Computed values

alpha-Zr2N2S, uniaxial strain ε = -2.4% along [0001]; DFT-PBEsol; calculated energy gap 0.55 eV [experimental value: Zr2N2S (P63/mmc): optical gap 2.9 eV (film, nanostructure, 99 nm, ellipsometry)]
NiSn (Pmmn, #59); DFT-HSE06; calculated energy gap 0.00 eV
SnGeO4 (I-4m2), -1.6% biaxial strain in the (001) plane; TASK; calculated energy gap 2.94 eV
GeTiN2O (I4mm, #107); DFT-r2SCAN (remark: doubtful); calculated energy gap 1.06 eV
vanadia (C2/m, #12), cell parameters taken from Nb2O5; DFT-HSE06; calculated energy gap 2.09 eV [experimental value: unstrained V2O5 (orthorhombic layered (Pmmn)): optical gap 2.3 eV (single crystal, 300 K, transmission EELS)]
Ba3Pb3Sr2Ta4O18 (P-6); M05; calculated energy gap 4.45 eV
Ag2Sb (Fm-3m, #225); DFT-HSE06; calculated energy gap 0.00 eV
ordered Sn0.5Si2.5P4 (Pm, #6); DFT-HSE06 (remark: doubtful: the cells may differ in a second way, such as a distortion that only some of them made, so their differences needn't come from the stated change); calculated energy gap 0.62 eV
Cs2Al2P2S (C2/m, #12), +2% biaxial strain parallel to (001); DFT (LDA); calculated energy gap 1.66 eV
Hf4IrAu (P4/mmm, #123), uniaxial strain ε = +2% along [001]; DFT-HSE06; calculated energy gap 0.00 eV
HfAuCu4 (F-43m, #216); mBEEF; calculated energy gap 0.00 eV
rock-salt gallium(III) nitride (Fm-3m, #225); GAM; calculated energy gap 0.52 eV [experimental value: GaN (hexagonal, P63mc): band gap 3.44 eV (298 K)]